Simulation summary

Pd6AlBBi (P-6), -3.6% uniaxial strain along [0001] by revTPSS => near-Fermi-level density of states (DOS, window half-width ≈ 0.2 eV) 0.322 states/eV per atom
B2 NiAl (Pm-3m) by PBE => atomic volume 12.1 A^3/atom; vs measured: volume 11.96 Å³/atom (diffraction)
LiCr2InF8 (I422), no spin by PBE => ΔE vs. ferromagnetic start 2491 meV per Cr atom
Zr3N2O3 (Cmc21), +2.25% biaxial strain in the (001) plane, other dimensions held by PBEsol => strain-induced change in total energy 18.94 meV atom⁻¹, average in-plane normal stress (+ tensile, − compressive) 9.169 GPa
InGaO3 (P63/mmc), +1.6% biaxial strain in the (0001) plane, other dimensions held by PBE => avg. NN distance rNN 2.038 angstrom, shortest O–neighbor distance in the first coordination shell 1.976 angstrom, longest O bond length in the first coordination shell 2.241 angstrom
ZnSnAs2 (P-4m2) by LDA => bulk modulus B 65 GPa
TaSn2ReS8 (P2/m) by rev-vdW-DF2 => E_form -0.59 eV atom⁻¹
cubic perovskite SrTiO3, +2% uniaxial strain along [110] by rSCAN => atomic volume 12.1 A^3/atom; vs measured: unstrained SrTiO3 (Pm-3m): volume 11.91 Å³/atom (diffraction)
BC2N (Pmm2), -2.25% biaxial strain in the (100) plane by HSE06@PBE => computed Eg^dir 3.160 eV
InGaSb2 (P3m1) by LDA => atomic volume 30.3 A^3/atom
PdPt3Ni4Si8 (Pm) by PBEsol => atomic volume 13.4 A^3/atom
SnGe3 (R3m), +1% biaxial strain in the (11-20) plane by PBE+D3(BJ) => near-Fermi-level density of states (DOS, window half-width ≈ 0.2 eV) 0.072 states/eV per atom, strain-induced change in total energy 1.825 meV atom⁻¹, average in-plane normal stress (+ tensile, − compressive) 1.099 GPa
paraguanajuatite (Bi2Se3), +2% biaxial strain in the (0001) plane by LDA => atomic volume 27.7 A^3/atom; vs measured: unstrained Bi2Se3 (R-3m): volume 28.38 Å³/atom (diffraction)
BaCaSn2O6 (P4/mmm), on the lattice of BaPbSn2O6 by revTPSS => CBM effective mass 0.18 m_e
In2Te5 (I4/m) by optB88-vdW => computed Eg^dir 0.794 eV
TaV2 Laves phase (Fd-3m), +3.6% biaxial strain in the (001) plane, other dimensions held by PET-OMAD-S (machine-learned potential) => lowest zone-centre optic mode frequency (negative when imaginary) 120.3 cm⁻¹